Compound  Symmetry  Case  Theory  Remark  Work function φ [eV]  experiment
WMoS2Te2  Cm  sheet, 3 layers  DFT-LDA  doubtful  3.49  -
CuNi3  Pm-3m  (111) surface plane, 10.1 Å film  WC  -  5.18  -
VSe2  P-3m1  two-dimensional structure, 2 layers  DFT-LDA  doubtful  5.32  VSe2 (P-3m1): work function 5 eV (film, 1 layer, 300 K, synchrotron photoemission)
HfNbSe4  P2/m  two-dimensional structure, 2 layers  GGA-PBEsol  -  5.09  -
RhPd2  C2/m  (100) surface plane, 13.5 Å film  GGA-PBE  -  5.24  -
WNbO4  Cmmm  (010) surface plane, 10.6 Å film  GGA-PBE  -  4.53  -
Al3Zn  Pm-3m  (111) surface plane, 13.9 Å film  GGA-PBEsol  -  4.13  -
ordered Sn0.5Ge0.5Bi2Te4  Cm  two-dimensional structure, 2 layers  DFT-LDA  doubtful  5.33  -
NbSnPtSe4S2  -  sheet  DFT-LDA  doubtful  4.94  -
TiNiSi2  Pmn21  (100) surface plane, 5.7 Å film  GGA-PBEsol  -  4.49  -
Ti2CN  R-3m  (11-20) surface plane, 4.5 Å film  GGA-PBEsol  -  3.54  -
YTiGe  P4/nmm  (100) surface, 10.0 Å film  GGA-PBE  -  3.58  -
Fe2O3  R-3c  (0001) surface plane, 6.6 Å film  DFT-LDA  -  4.61  work function 5.4 eV (α, single crystal, (0001) face, polished and annealed)
PdAu  -  (11-20) surface slab, about 8 Å thick ({110} on the underlying cubic axes), with Ag for the outermost Pd  GGA-PBEsol  -  4.83  -
Co3Se4  -  (001) film, about 11 Å thick  r²SCAN  doubtful  5.09  -
GeSb2SeTe3  -  Cl substituting for Te (next to 3 Sb) in a sheet, 1 in 12  GGA-PBEsol  doubtful  4.60  -